First-principles data

crystal; symmetry; system; experimental value; theory; remark; theoretical min. direct gap [eV]
GaAs; -; -; band gap 1.42 eV (cubic, direct); GW (G0W0 from PBE); -; 0.856
SiGe; Pmma; -1.5% biaxial strain in the (001) plane, other dimensions held; -; GW (G0W0 from PBE); -; 1.078
B6P; R-3m, No. 166; +2.4% (0001) biaxial strain; -; HSE06@PBE; -; 3.376
KH; Fm-3m, No. 225; same cell size and shape as RbH; -; HSE06 hybrid DFT; -; 4.159
Ga2AlAs3; I-4m2, No. 119; same cell size and shape as Ga2AlP3; -; HSE06@PBE; -; 2.122
Ga3P2Sb; I-4m2, No. 119; same cell size and shape as Ga3P2As; Ga3P2Sb (alloy, F-43m): band gap 1.7 eV (film, spectroscopic ellipsometry); DFT (PBEsol); -; 0.482
RbLaO2; R-3m, No. 166; external pressure of 7.5 GPa; -; DFT (PBEsol); -; 3.087
TiSiC2; P-4m2, No. 115; -1% (110) biaxial strain; -; DFT (PBE); -; 0.285
Al3P2N; Imm2, No. 44; -; -; GW (G0W0 from PBE); doubtful; 1.187
AlN; -; +1% (0001) biaxial strain; unstrained AlN (wurtzite, P63mc): band gap 6.1 eV (0 K); DFT-LDA; -; 4.364
MgO; -; (001) in-plane biaxial strain of -1.5%, no out-of-plane cell relaxation; unstrained MgO (rock-salt, Fm-3m): band gap 7.8 eV (approximate); DFT (PBE); -; 4.987
spinel CdAl2S4; Fd-3m; -; CdAl2S4 (I-4): band gap 3.94 eV (single crystal, 85 K, transmittance and reflectance); HSE06@PBE; -; 3.525